Simulation summary

Q: What does HSE12s give for a substitutional La impurity at the Ti site (La_Ti) in Cu3Au-type TiPt3 (1 out of 8)?
A: The density of states within about 0.4 eV of the Fermi level is 0.208 states/eV per atom.

Task: estimate the DFT (r2SCAN) result for the tetragonal VWFe2 (110) surface (P4/mmm) (5.8 Å slab) (remark: doubtful).
Answer: work function 4.61 eV

Task: estimate the DFT (r2SCAN) result for a film, in (110) orientation, of NiAl5 (thickness ≈ 8 Å).
Answer: density of states within about 0.2 eV of the Fermi level 0.444 states/eV per atom

Q: What does SevenNet-l3i5+D3(BJ) (machine-learned potential) give for monoclinic Gd3YSc4O12 (Pm)?
A: The volume is 12.5 Å³/atom.

Task: estimate the DFT (r2SCAN) result for a substitutional Al impurity at the Si site (Al_Si) in orthorhombic HfTa2WSi2 (Fmm2) (1 out of 12).
Answer: lattice constant a 5.066 Å, lattice constant b 8.769 Å, lattice constant c 8.752 Å, mean distance from the doped site to its 10 nearest neighbours 2.646 Å and change in volume per atom 0.540 %

Q: What does DD-PBE0 give for the neutral Bi self-interstitial (Bi_i) in monoclinic Sr4Bi2O (P21/m) (28 atoms/cell)?
A: The theoretical widest gap near the Fermi level is 0.201 eV, the theoretical gap between filled and empty levels is 0.201 eV, the net spin moment of the cell is 1 μB and the largest spin moment on one atom is 0.194 μB.

Q: What does DFT-PBEsol give for a substitutional N impurity at the O site (N_O) in tetragonal aluminum monoxycarbide (Al2CO) (I-42d) (1 out of 8)?
A: The substitution energy is 3.80 eV.

In the lab, undoped Sr2SiS4 (monoclinic P21/m) shows a band gap of 4.35 eV (powder, diffuse reflectance).
Task: estimate the DSH result for neutral Li in an interstitial position (Li_i) in orthorhombic Sr2SiS4 (Ama2) (28 atoms/cell).
Answer: theoretical widest gap near the Fermi level 3.529 eV, theoretical gap between filled and empty levels 1.325 eV, net spin moment of the cell 1 μB and largest spin moment on one atom 0.064 μB

Q: What does r2SCAN+rVV10 give for the monoclinic RhSbO4 (010) surface (P21/c) (6.9 Å slab)?
A: The ionization energy is 6.38 eV.

Task: estimate the hybrid DFT (HSE06) result for monoclinic NaLi2Ca6N3Te3 (C2/m).
Answer: mean distance from Li to its 2 nearest neighbours 2.116 Å and mean distance from Na to its 2 nearest neighbours 2.409 Å

Task: estimate the hybrid DFT (HSE06) result for a substitutional Cd impurity at the Mg site (Cd_Mg) in orthorhombic Mg2Pd5Al (Pbam) (1 out of 8).
Answer: substitution energy 0.98 eV

Task: estimate the SevenNet-0 (machine-learned potential) result for V3PtS7Te (R3m).
Answer: shear modulus (Hill average) 16.10 GPa, Young's modulus (Hill average) 42.76 GPa, elastic constant C11 53.23 GPa, elastic constant C12 28.45 GPa, elastic constant C13 33.04 GPa and elastic constant C33 90.41 GPa

Task: estimate the DFT (r2SCAN) result for Pt3Cu2 (R-3m).
Answer: lattice constant a 2.723 Å, lattice constant c 32.64 Å, density 16.94 g/cm³, mean distance to the nearest neighbour 2.630 Å and shortest distance between two atoms 2.627 Å

Q: What does r2SCAN+D3(BJ)-ATM give for rhombohedral InGa5NP4As (R3)?
A: The hole mass (harmonic mean over directions) is 0.251 m_e and the energy of mixing from In6NP4As and Ga6NP4As in the R3 structure is 2.941 meV/atom.

Task: estimate the MS-PBEl result for tetragonal MnPd14Ag (P4/mmm).
Answer: density of states within about 0.4 eV of the Fermi level 1.228 states/eV per atom, spin polarisation near the Fermi level -8.34 % and largest spin moment on one atom 4.157 μB

Q: What does vdW-DF-cx give for a 2D sheet of monoclinic InRhBr6 (C2) (layer count 1)?
A: The mean electron mass is 2.56 m_e.